First-principles data

Within MGGAC, hexagonal RbNbS₂ (#187) (cell parameters taken from KNbS₂) is found to have a theoretical smallest direct gap of 1.263 eV.

Within AM05, monoclinic SrCaYAgSe₄ (#10) (ε_biax = +1.6% in the (001) plane) is found to have a theoretical band gap of 1.0 eV.

4H-GaSe (+1% strain applied along the [11̄00] axis) was studied in r2SCAN+D3(BJ), where its theoretical band gap equals 1.4 eV. When GaSe (P63mc) is measured, the band gap is 3.0 eV (film, 2 layers, 77 K, scanning tunnelling spectroscopy).

cubic Co₇Al (#225) (under uniaxial strain of +1.5% in the [001] direction, other dimensions fixed) was studied in PBEsol, where its magnetic moment equals 1.2 μB per atom.

Within r2SCAN, hexagonal TaZrN₂ (#189) is found to have a formation energy of -1.4 eV per atom.

Within PET-OMAD-S (machine-learned potential), zircon-type YPO₄ is found to have a volume of 12 Å³ per atom. As measured, YPO4 (I41/amd) has a volume of 11.90 Å³/atom (diffraction).

PtNi5 (P-6m2) (+0.75% biaxial strain in the (0001) plane) was studied in HSE06 (remark: doubtful), where its volume equals 13 Å³ per atom.

Within LDA, tetragonal MnCuN (#129) (under 12 GPa) is found to have a magnetic moment of 0.9 μB per atom.

Within r2SCAN, trigonal ZnHgSeTe (#156) (+3% biaxial (001) strain at constant perpendicular cell length) (remark: without LO-TO splitting) is found to have a highest zone-center phonon of 204 cm⁻¹.

orthorhombic Ta₃Rh₅ (#65) (ε_biax = +1.6% in the (001) plane) was studied in LDA, where its density of states within about 0.2 eV of the Fermi level equals 0.794 states/eV per atom.

orthorhombic ordered In₀.₅Ga₀.₅P (#65) was studied in r2SCAN+D3(BJ)-ATM, where its theoretical band gap equals 1.4 eV. Measurements on In0.5Ga0.5P (alloy, F-43m) find a band gap of 1.9 eV (298 K, direct, disordered, lattice-matched to GaAs, spectroscopic ellipsometry).

Within PET-OMat-S (machine-learned potential), tetragonal HfTe (#109) is found to have a formation energy of -0.6 eV per atom.

Sr4MgZnAl2In4 (P1) was studied in vdW-DF3-opt2, where its volume equals 27 Å³ per atom.

Ga2Al2N3P (Pmm2) was studied in PET-OMAD-S (machine-learned potential), where its bulk modulus equals 147 GPa.

Within r2SCAN, hexagonal WSi2 (P6222) (+1% uniaxial strain along [1-100], other dimensions held) (remark: doubtful: the gap is so narrow that the bands may be crossed or inverted) is found to have a theoretical band gap of 0.1 eV. In the lab, WSi2 (hexagonal, P6222) shows a band gap of 0.4 eV (film, thermal gap from intrinsic region above 800 K, metastable phase, sheet resistivity vs temperature).

Within PET-OMat-S (machine-learned potential), tetragonal HfTaNi₂Ge₄ (#99) (remark: without LO-TO splitting) is found to have a highest zone-center phonon of 265 cm⁻¹.

Within optB88-vdW, monoclinic Sr₄PdPt₃As₄ (#5) is found to have a theoretical band gap of 0.0 eV.

rhombohedral Cd₂Mg₃S₃Se₂ (#160) was studied in mBJ, where its hole mass (harmonic mean over directions) equals 0.630 m_e.

rhombohedral In₄Al₃Sb₆As (#160) was studied in LDA, where its volume equals 31 Å³ per atom.

tetragonal BaAg₂Br₈ (#97) (-1% strain applied along the [110] axis) was studied in r2SCAN (remark: doubtful: it relaxed to a cell whose proportions differ from the given one's by over 8%), where its theoretical smallest direct gap equals 0.343 eV.

Within PBEsol, monoclinic Ag₃PdNi (#10) is found to have a formation energy of 0.1 eV per atom.

tetragonal AuAgAl₂ (#123) was studied in HSEsol, where its density of states within about 0.2 eV of the Fermi level equals 0.238 states/eV per atom.

tetragonal La₂SbSe (#123) was studied in PBEsol (remark: without LO-TO splitting), where its highest zone-center phonon equals 173 cm⁻¹.

CoAl2 (Fm-3m) was studied in optB88-vdW, where its bulk modulus equals 117 GPa.

Within r2SCAN+D3(BJ), monoclinic ordered SrBr₀.₇₅Cl₁.₂₅ (#6) (remark: doubtful) is found to have a hole mass (harmonic mean over directions) of 1.703 m_e.

orthorhombic Te₃SeO₈ (#40) was studied in rVV10, where its hole mass (harmonic mean over directions) equals 1.535 m_e and its highest zone-centre vibration of the computed cell equals 783.4 cm⁻¹.

Within HSE06, hexagonal MnAl₂Si (#194) (remark: without LO-TO splitting) is found to have a highest zone-center phonon of 416 cm⁻¹.

CaGa2O4 (P21/m) was studied in PBEsol (remark: doubtful), where its hole mass (harmonic mean over directions) equals 1.473 m_e.

Within r2SCAN, CsAgPo (P4/nmm) (+2% biaxial strain in the (001) plane) (remark: without LO-TO splitting) is found to have a highest zone-center phonon of 81 cm⁻¹.

Within r2SCAN, monoclinic HgTl₂PbCl₄ (#12) (ε_biax = -3% in the (100) plane) is found to have a longest distance from Cl to its first shell of neighbours of 3.162 Å and a strain normal to the (100) plane of 5.060 %.

tetragonal In₄SbPBi₂ (#82) (ε_biax = +1% in the (001) plane) was studied in r2SCAN, where its lowest optical phonon at the zone centre (negative if imaginary) equals 33.72 cm⁻¹.

Sn6Se2Te3S (C2) was studied in PET-MAD-S 1.6 (machine-learned potential) (remark: doubtful: the cell and its end members may not have kept one structure), where its energy of mixing from Sn3SeTe2 and Sn3SeS2 in the Immm structure equals 7.130 meV/atom.